1. 2H-WS2 (space group P63/mmc): r²SCAN+D4 volume 18.2 Å³/atom; vs experimental value: volume = 17.68 Å³/atom (diffraction)
2. RuTe2 (space group Pa-3): r²SCAN+rVV10 volume 22.0 Å³/atom; vs experimental value: volume = 21.75 Å³/atom (diffraction)
3. rhombohedral Lu6Co7Ni5 (space group R-3m, No. 166): r2SCAN volume 14.6 Å³/atom
4. monoclinic Ni2Co2O5 (space group C2/m, No. 12): r²SCAN+U volume 9.3 Å³/atom
5. CsInSn2Br6 (space group Pmc21): r²SCAN+rVV10 volume 35.7 Å³/atom
6. orthorhombic RbSrBr3 (space group Cmcm, No. 63): r²SCAN+rVV10 volume 36.0 Å³/atom
7. trigonal Li2Ni7 (space group P-31m, No. 162): r2SCAN volume 10.6 Å³/atom
8. trigonal CsInSn2Te6 (space group P-31m, No. 162): r²SCAN+rVV10 volume 42.0 Å³/atom
9. RbPb2ClF4 (space group P4mm): HSEsol volume 20.4 Å³/atom
10. tetragonal CsCuCdTe2 (space group I-4m2, No. 119): r2SCAN volume 32.5 Å³/atom
11. CaRu2SiAs (space group P4/mmm): r²SCAN+rVV10 volume 17.3 Å³/atom
12. hexagonal TaVH2Se4 (space group P-6m2, No. 187): r²SCAN+rVV10 volume 16.1 Å³/atom
13. CsLiCdSe2 (space group P42/mmc): r2SCAN volume 28.8 Å³/atom
14. Cd3Cr2O6 (space group C2/m): r²SCAN+U volume 12.0 Å³/atom
15. tetragonal CaMg2Cu3As3 (space group P4/nmm, No. 129): HSE06 volume 17.7 Å³/atom
16. orthorhombic CuTcOCl3 (space group Pmmn, No. 59): r²SCAN+rVV10 volume 18.4 Å³/atom
17. trigonal HfPS2 (space group P-3m1, No. 164): r²SCAN+rVV10 volume 22.0 Å³/atom
18. monoclinic K2(HF)4F2·H2O (space group C2, No. 5): r²SCAN+rVV10 volume 12.3 Å³/atom
19. orthorhombic Cs2HfTe3 (space group Cmcm, No. 63): PBE volume 46.6 Å³/atom
20. orthorhombic CrNiB (space group Cmcm, No. 63), NM calculation: r2SCAN volume 9.0 Å³/atom
21. orthorhombic Mn3Co6Ge2Te (space group Immm, No. 71): r2SCAN volume 12.2 Å³/atom
22. ScTi4Si3 (space group Cmcm): PBE volume 16.2 Å³/atom
23. NbNiP (space group P-62m): r2SCAN volume 12.9 Å³/atom
24. Zr5C4O (space group C2/m): r2SCAN volume 12.9 Å³/atom
25. CsKAs2O6 (space group P21): r2SCAN volume 19.5 Å³/atom
26. tetragonal KU2O6 (space group I4/mmm, No. 139): r²SCAN+U volume 16.8 Å³/atom
27. orthorhombic EuMnB4 (space group Cmmm, No. 65): r2SCAN volume 10.1 Å³/atom
28. BeNiCo3O8 (space group R3m): r²SCAN+U volume 9.0 Å³/atom
29. monoclinic LiCr2O4 (space group P2_1/c, No. 14): r2SCAN volume 8.8 Å³/atom
30. orthorhombic KBi2CuS4 (space group Cmc2_1, No. 36): r²SCAN+D3 volume 24.1 Å³/atom; vs experimental value: volume = 24.71 Å³/atom (diffraction)
31. tetragonal La2FeReO8 (space group I-4, No. 82): r²SCAN+U volume 13.8 Å³/atom
32. MgCoBO4 (space group Imma): r²SCAN+U volume 7.8 Å³/atom